- tetragonal YC2 [No. 139]: HSE06 computed band gap 0.00 eV; vs measured: band gap 0 eV (a metal, no gap)
- zinc blende InN, biaxial ε∥ = +0.8%, (001) plane: GFN1-xTB (tight binding) (remark: without LO-TO splitting) highest zone-center phonon 421 cm⁻¹; vs measured: InN (F-43m): highest zone-centre phonon 457 cm⁻¹ (film, Raman scattering)
- Si5Sn [No. 156]: PET-OMAD-S (machine-learned potential) elastic constant C44 32.63 GPa, Poisson's ratio (Hill average) 0.283, Vickers hardness (empirical estimate) 5.766 GPa, longitudinal speed of sound in a polycrystal 6.247 km/s, transverse speed of sound in a polycrystal 3.434 km/s, elastic Debye temperature 405.8 K
- BiInCsH [No. 156]: SG4 (remark: without LO-TO splitting) highest zone-center phonon 1381 cm⁻¹
- NbTiHfGe [No. 99], lattice fixed to that of HfTiNbSn: HLE17 density of states within about 0.2 eV of the Fermi level 0.909 states/eV per atom, mean Fermi velocity 2.907 10⁵ m/s
- CuAu-ordered InAgSe2: HSE06 volume 28.2 Å³ per atom; vs measured: InAgSe2 (I-42d): volume 27.27 Å³/atom (diffraction)
- Hf2PdSi2 [Immm]: HSE06 volume 16.5 Å³ per atom
- LiCaAs [P-6m2]: PET-OMat-S (machine-learned potential) formation energy -0.91 eV per atom